tetragonal ordered Ba0.5Ca0.5Te2 (P4/nbm)
functional: r2SCAN+rVV10
shear modulus: 22 GPa
modulus of elasticity: 55 GPa

Ta3Mo4 (I4/mmm), (107) surface
functional: DFT (r2SCAN)
WF: 4.65 eV

monoclinic Sb2S (P2_1/m)
functional: r2SCAN+D4
shear modulus: 11 GPa
modulus of elasticity: 27 GPa

bixbyite In2O3, zinc in an interstitial position (Zn_i)
functional: a hydrogen-like model (on r2SCAN's band mass)
remark: a hydrogen-like estimate
defect donor level below the conduction band edge: 0.03 eV
ionisation energy of the defect's deepest level with respect to the closer band edge: 0.10 eV

tetragonal Sr2RhO4 (I4/mmm)
functional: DFT (r2SCAN)
compression modulus: 141 GPa

orthorhombic CsPrMnTe3 (Cmcm)
functional: hybrid DFT (HSE06)
remark: 4f levels left out
calculated Eg (direct): 2.22 eV

rhombohedral BaGa(0001) surface (R-3m)
functional: DFT (r2SCAN)
WF: 2.80 eV

tetragonal MgZrAg(001) surface (P4/nmm)
functional: RPBE
energy of adsorption of CO (GGA-RPBE): -0.28 eV

Y10Sb3Te3 (P-62m)
functional: r2SCAN+rVV10
density ρ: 6.26 g/cc
decomposition energy ΔEd (compound minus competing phases): 39 meV per atom
cohesive energy (E_coh): 4.83 eV/atom
electronic DOS g(EF): 0.47 per eV per atom

Gd2O2(CO3) (Cmcm)
functional: PBEsol ΔSCF, scaled to measurement
estimated position of the lowest-energy 4f–5d absorption of trivalent cerium: 3.28 eV

orthorhombic In4S3 (Pnnm)
functional: r2SCAN+rVV10
net spin moment: 0.00 μB per atom

smithite (AgAsS2) (C2/c)
functional: r2SCAN+rVV10
net spin moment: 0.00 μB per atom